Simulation summary

## HfTaRe (P4/nmm)
r2SCAN results
volume: 18 Å³ per atom

## CuBe₂GaTe₄ (I4̄)
HSE06+D3 results
volume: 24 Å³ per atom

## TiSn2O6 (P42/mnm)
r2SCAN results
volume: 12 Å³ per atom

## CuZnP2O7 (C2)
r2SCAN+U results
volume: 11 Å³ per atom

## Sb₃Te (Cmcm)
r2SCAN+rVV10 results
volume: 31 Å³ per atom

## LaIrGe3 (I4mm)
r2SCAN results
volume: 20 Å³ per atom

## CePtBi (F-43m)
r2SCAN results
volume: 27 Å³ per atom

## β-B₆O
r2SCAN results
volume: 7 Å³ per atom
experiment: B6O (R-3m): volume 7.37 Å³/atom (diffraction)

## Sc₂BiAs (P6₃/mmc)
r2SCAN results
volume: 24 Å³ per atom

## Zn₂In₂O₅ (R3m)
r2SCAN results
volume: 13 Å³ per atom

## AlB2-type CrB₂ (P6/mmm)
r2SCAN results
volume: 8 Å³ per atom
experiment: volume 7.82 Å³/atom (diffraction)

## Zr₂TiC₂ (C2/m)
r2SCAN results
volume: 15 Å³ per atom

## KC₃O₅N₄H (P1̄)
r2SCAN results
volume: 12 Å³ per atom
experiment: volume 12.18 Å³/atom (173 K, diffraction)

## SrC₄H₄O₆·H₂O (P2₁)
r2SCAN+rVV10 results
volume: 10 Å³ per atom
experiment: volume 10.15 Å³/atom (298 K, diffraction)

## Ca₂OI₂ (Ibam)
r2SCAN+rVV10 results
volume: 29 Å³ per atom

## AlAs
r2SCAN results
volume: 23 Å³ per atom
experiment: volume 22.67 Å³/atom (diffraction)